Simulation summary

At the DFT-r2SCAN level, tetragonal CoIr2Ru in I-4m2 shows a lattice parameter along the a axis of 3.724 Å and a lattice parameter c of 7.542 Å.

According to DFT-r2SCAN, the (010) surface plane of monoclinic BrCaI2K in P2_1/m (9.2 Å thin film) has an E_vac − E_VBM of 6.39 eV.

At the MACE-MPA-0 (machine-learned potential) level, Au(Ge) (6-fold site) in tetragonal Ge3N4 in I4_1/amd (substitution level 1/12) shows a substitution energy of 4.37 eV.

At the DFT-r2SCAN level, a neutral Si vacancy (next to 2 Ge and 2 Si) in Ge2SiC in Pm (24-atom cell) shows an average outward breathing displacement of the defect's nearest neighbours of -0.081 Å and a displacement d_max of the most displaced host atom of 0.551 Å.

At the r2SCAN-L level, the (001) surface of WTiO4 in P21 (15.2 Å film) shows a conduction band minimum below the vacuum level of 5.80 eV.

According to DFT-HSE06, W(Ta)[0] in orthorhombic NbTaW6 in Cmmm (32-atom simulation cell, with respect to the elemental phases) (remark: doubtful: it includes the strain energy of another functional's geometry) has a defect formation energy of 0.25 eV.

At the DFT-r2SCAN level, Ag(Hg) in hexagonal Hg3Y in P6_3/mmc (substitution level 1/18) shows a substitution energy of 0.18 eV.

According to HSE12s, A15 AuTi3 has a density of states N(E) averaged over approximately EF ± 0.4 eV of 0.695 states/eV per atom.

At the DFT-PBEsol level, V(As)[0] in monoclinic As2BaGeO8 in C2/m (supercell size: 36 atoms) (remark: doubtful) shows a calculated largest energy gap near the Fermi level of 1.065 eV.

At the HSE03 level, orthorhombic InNi5Sn2 in Cmmm shows a density of states N(E) averaged over approximately EF ± 0.4 eV of 0.425 states/eV per atom.

According to DFT-r2SCAN, the (10-10) surface of ScHf2Rh4Zn in R-3m (6.4 Å film) has a density of states N(E) averaged over approximately EF ± 0.2 eV of 0.558 states/eV per atom.

At the HSE12 level, a (10-10) film of Y6MnSn2 (about 14 Å thick (on the ordered crystal's own axes), with Ge for the outermost Sn) shows a density of states N(E) averaged over approximately EF ± 0.2 eV of 0.360 states/eV per atom, a spin polarisation of the electronic states near the Fermi level of -69.60 % and a largest on-site spin moment of 4.291 Bohr magnetons.

According to DFT-PBEsol, a neutral Pd vacancy (site 2 of 4) in YNb2Pd9 in P4/mmm (24-atom cell, from the pure elements) has a defect formation energy of 2.16 eV.

According to DFT (LDA), the (0001) surface plane of rhombohedral Nb4Sn2V in R-3m (13.1 Å thin film) has a density of states N(E) averaged over approximately EF ± 0.2 eV of 0.837 states/eV per atom and a largest on-site spin moment of 0.001 Bohr magnetons.

According to DFT-r2SCAN, tetragonal BCCoZr in P4/nmm has an E_f of -0.67 eV/atom.

At the DFT-r2SCAN level, C(S) in zinc-blende CdS in F-43m (substitution level 1/16) shows a lattice parameter along the a axis of 5.845 Å, a mean dopant-site bond length (CN = 4) of 2.271 Å and a change in average atomic volume of -2.124 %.

At the PET-OMat-S (machine-learned potential) level, monoclinic Ag5Se6Sn in C2/m (remark: without LO-TO splitting) shows a highest phonon wavenumber at q = 0 (without LO–TO splitting) of 182 cm-1.

At the BLYP level, rhombohedral HfO3Pb in R-3 shows a calculated band gap of 3.03 eV. Measurements on HfO3Pb (perovskite, Pbam) find a band gap of 3.4 eV (optical measurement).

At the DFT-HSE06 level, Cu(i)[0] in cubic CuF3 in Im-3 (supercell size: 32 atoms) shows a density of states N(E) averaged over approximately EF ± 0.4 eV of 0.318 states/eV per atom.

At the DFT-r2SCAN level, the (100) surface of La2TaN3O in Immm (7.9 Å film) shows a calculated Eg^dir of 1.393 eV.

According to r2SCAN+D3(BJ), P(O) (site 5 of 6) in triclinic Bi2O11Ti4 in P-1 (substitution level 1/22) has a total magnetization of the cell of 1 Bohr magnetons and a largest on-site spin moment of 0.190 Bohr magnetons.

According to DFT-HSE06, orthorhombic AlGa2N3 in C222_1 has a calculated largest energy gap near the Fermi level of 3.809 eV and a calculated energy gap between occupied and unoccupied states of 3.809 eV. When AlGa2N3 (alloy, P63mc) is measured, the band gap is 4.09 eV (film, photoluminescence peak).

According to GFN1-xTB (tight binding), monoclinic Ga2InP3 in C2/m has a cell volume per atom of 24.0 Å^3/atom.

At the r2SCAN+rVV10 level, the (001) surface plane of orthorhombic Ge2LaNi in Pnma (5.2 Å thin film) shows an electron work function of 3.70 eV.

According to HSE12s, the (010) surface plane of monoclinic CoS4Zr2 in Cm (3.6 Å thin film) has a magnetic moment per atom of 0.14 Bohr magnetons per atom.

According to DFT-r2SCAN, tetragonal Ga3V5 in I-4m2 has a cell volume per atom of 13.6 Å^3/atom.

At the DFT-PBEsol level, V(Pd)[0] in tetragonal CaGa2PdPt in I-4m2 (25-atom simulation cell, with respect to the elemental phases) shows a defect formation energy of 1.35 eV.

At the DFT (LDA) level, Te substituting for Se (site 1 of 2) in epsilon-InSe in P-6m2 (1 in 16) shows a calculated largest energy gap near the Fermi level of 0.210 eV and a calculated energy gap between occupied and unoccupied states of 0.210 eV. In experiments on undoped InSe (P-6m2), the band gap is 1.31 eV (4 K, near-band-edge photoluminescence peak).

According to DFT-HSE06, Mo(Cr) in tetragonal Al3Cr in I4/mmm (substitution level 1/8) has a substitution energy of -0.53 eV.

At the HISS level, the (010) surface plane of monoclinic Ca5Se6Sr in C2/m (12.6 Å thin film) shows a calculated band gap of 3.12 eV.

According to DFT-PBEsol, the (11-20) surface plane of rhombohedral Co3Fe3Ni in R3m (3.7 Å thin film) has a mean NN distance of 2.315 Å, a geometric slab thickness excluding atomic radii of 2.473 Å and a shortest interatomic distance d_min of 2.193 Å.

According to rMS-RPBEl, the (110) surface plane of cubic AlFeMnMo in F-43m (4.1 Å thin film) (remark: doubtful) has a density of states N(E) averaged over approximately EF ± 0.2 eV of 0.470 states/eV per atom, a spin polarisation of the electronic states near the Fermi level of -10.10 % and a largest on-site spin moment of 3.039 Bohr magnetons.